First-principles data

formula & symmetry & case & expt. & theory & remark & result \\
\hline
Cu2 Ga2 S1 Te3 & C2, monoclinic & valence-band holes & - & r2SCAN + spin-orbit coupling & The undoped crystal's own electrons and holes change the coefficient by 10 μV/K or more up to 10¹⁸ per cm³ at 900 K, and the second set's often at heavier doping and lower temperature too. Those values hang on the gap, and on giving electrons and holes the same relaxation time. r2SCAN usually makes a gap too narrow. HSE06 gives these bands a gap of 1.36 eV & Seebeck coefficient S at T = 600 K and doping concentration 1e+18 cm⁻³ 564 μV/K; Seebeck coefficient S at T = 600 K and doping concentration 1e+19 cm⁻³ 370 μV/K; Seebeck coefficient S at T = 600 K and doping concentration 1e+20 cm⁻³ 197 μV/K; Seebeck coefficient S at T = 600 K and doping concentration 1e+21 cm⁻³ 89 μV/K \\
2H-NbS2 & P63/mmc & - & - & r2SCAN+rVV10 & - & percent expansion of the a axis for 1% volume expansion 0.11; Δc/c (%) per 1% ΔV/V 0.77 \\
Y3In3TiS8 & R-3m & electrons & - & r2SCAN + spin-orbit coupling & The undoped crystal's own electrons and holes change the coefficient by 10 μV/K or more up to 10²⁰ per cm³ at 300 K, up to 10²⁰ at 600 K and up to 10²¹ at 900 K, and the second set's often at heavier doping and lower temperature too. Those values, of which some even have their sign reversed, hang on the gap, and on giving electrons and holes the same relaxation time. r2SCAN usually makes a gap too narrow. HSE06 gives these bands a gap of 0.30 eV & Seebeck coefficient S at T = 600 K and doping concentration 1e+18 cm⁻³ 63 μV/K; Seebeck coefficient S at T = 600 K and doping concentration 1e+19 cm⁻³ 48 μV/K; Seebeck coefficient S at T = 600 K and doping concentration 1e+20 cm⁻³ -96 μV/K; Seebeck coefficient S at T = 600 K and doping concentration 1e+21 cm⁻³ -104 μV/K \\
C4 Cs1 K1 N6 & C2/c, monoclinic & - & - & DFT-r2SCAN & - & specific heat at constant volume at 298 K 0.668 kJ/(kg K) \\
Mo2 Se2 Te4 W1 & P3m1, trigonal & - & - & r2SCAN+rVV10 & - & formation energy -0.37 eV/atom \\
YbCdPb & P-62m & - & - & DFT-r2SCAN & - & root-mean-square displacement of ytterbium along the c axis at 298 K 0.115 Å; square root of the mean-square displacement (MSD) of Yb along an axis normal to c at 298 K 0.121 Å; root-mean-square displacement of cadmium along the c axis at 298 K 0.146 Å; square root of the mean-square displacement (MSD) of Cd along an axis normal to c at 298 K 0.130 Å; root-mean-square displacement of lead along the c axis at 298 K 0.107 Å; square root of the mean-square displacement (MSD) of Pb along an axis normal to c at 298 K 0.118 Å \\
Cu1 Pb1 Pr1 & P6$_{3}$/mmc, hexagonal & - & - & DFT-HSE06 & - & undoped electrical conductivity over relaxation time at 300 K 160 ×10¹⁸ per Ω m s; undoped electrical conductivity over relaxation time at 600 K 160 ×10¹⁸ per Ω m s; undoped electrical conductivity over relaxation time at 900 K 160 ×10¹⁸ per Ω m s \\
RbBe2(BO3)F2 & R32 & - & optical gap = 8.18 eV (UV absorption edge) & DFT-r2SCAN & - & calculated E$_{g}$ (direct) 6.77 eV \\